formula  space group  case  theory  result  experiment
chalcopyrite CuBSe2  -  face: (0 0 1)  r2SCAN, with faces that a learned potential relaxed and DFT didn't  E_form of a 5 nm particle from MLFF-relaxed slabs not re-relaxed in DFT -0.111 eV/atom  -
Hf2Hg  I4/mmm  -  r2SCAN+rVV10  equilibrium crystal shape (ECS) elongation 1; equilibrium morphology flatness 1.13; fraction of the Wulff shape covered by the predominant {hkl} family 33 %; weighted surface energy γ̄ (Wulff shape) 1.99 J/m^2; formation energy of a 5 nm nanoparticle 0.133 eV/atom; sphericity (Wulff construction) 0.96  -
Li3GaF6 (lithium hexafluorogallate)  R3  -  r2SCAN  mean atomic volume 10 Å³/atom  Li3GaF6 (C2/c): volume = 10.22 Å³/atom (293 K, diffraction)
NaPd3B  P6/mmm  -  r2SCAN  B_0 122 GPa  -
Hf4Fe3Cu  P4/mmm  -  r2SCAN  mean atomic volume 16 Å³/atom  -
LiNbO2 (lithium niobite)  P6_3/mmc  C_i  the study of a defect in HSE06 (with r2SCAN's lattice and size correction)  acceptor transition level of the defect above the valence band maximum (HSE06) 0.51 eV; distance of the deepest charge transition level from the closer band edge, calculated with HSE06 0.95 eV  -
Na2Re3Se6  C2/c  -  r2SCAN+rVV10  net magnetization 0.0 μB/atom  -
Ca2Ga2GeO7 melilite  -  -  HSE06  calculated E_g (direct) 4.93 eV  -
wurtzite InN  P63mc  (20-21) surface  r2SCAN  surface energy per unit area 1.7 J/m^2  -
Zr2Zn  I4/mmm  (112) surface  r2SCAN  surface energy per unit area 1.8 J/m^2  -
MnSn2O6  P42/mnm  -  r2SCAN+U  mass per unit volume 6.43 g cm⁻³; decomposition energy (negative if stable) 40 meV atom⁻¹  -
Pb16Tm7ScSb8O48  C2  -  r2SCANh  formation enthalpy -2.1 eV/atom  -
PbPtTe  P2_13  -  r2SCAN+rVV10  B_0 97 GPa  -
Zr2ZnN  Cmcm  -  PBEsol  mean atomic volume 15 Å³/atom  -
K2Sr3Br8  C2  -  r2SCAN  G 8 GPa; Young's modulus 20 GPa  -
Ta3In  P4/nmm  -  r2SCAN+rVV10  net magnetization 0.0 μB/atom  -